First-principles data

Calculations on ZnTlGaO4 (R3m) with SevenNet-0+D3(BJ) (machine-learned potential) yield a volume of 12.6 Å³/atom.
With PBEsol, we obtain for ordered Hf0.5Zr0.5STe0.5Se0.5 (C2) a volume of 31.7 Å³/atom.
Calculations on InAlTe3 (R-3) with PET-MAD-S 1.6 (machine-learned potential) yield a volume of 29.7 Å³/atom.
With PBE, we obtain for indium phosphide a volume of 26.6 Å³/atom. As measured, InP (F-43m) has a volume of 25.03 Å³/atom (diffraction).
With WC, we obtain for ordered ZnGe0.5Si0.5N2 (Pc) a volume of 10.9 Å³/atom.
Calculations on lithium arsenide (P6_3/mmc) with PBEsol yield a volume of 16.0 Å³/atom. In the lab, Li3As (P63/mmc) shows a volume of 16.27 Å³/atom (diffraction).
Calculations on Ga2LuAlO6 (R3) with PBE yield a volume of 10.8 Å³/atom.
With PET-OMat-S (machine-learned potential), we obtain for Sn6Ge3Pb2Si (C2) a volume of 32.8 Å³/atom.
With EAM (force field), we obtain for CoNiCu (I4mm) a volume of 11.3 Å³/atom.
Calculations on triiron silicide (Pm-3m) with SevenNet-0 (machine-learned potential) yield a volume of 11.3 Å³/atom. Measurements on Fe3Si (Fm-3m) find a volume of 11.24 Å³/atom (diffraction).
With PBE, we obtain for GaInO3 (R-3) a volume of 11.6 Å³/atom. Experimentally, GaInO3 (P63/mmc) has a volume of 11.42 Å³/atom (diffraction).
With PBE+D3(BJ), we obtain for gallium phosphide a volume of 20.7 Å³/atom. Experimentally, GaP (F-43m) has a volume of 20.24 Å³/atom (diffraction).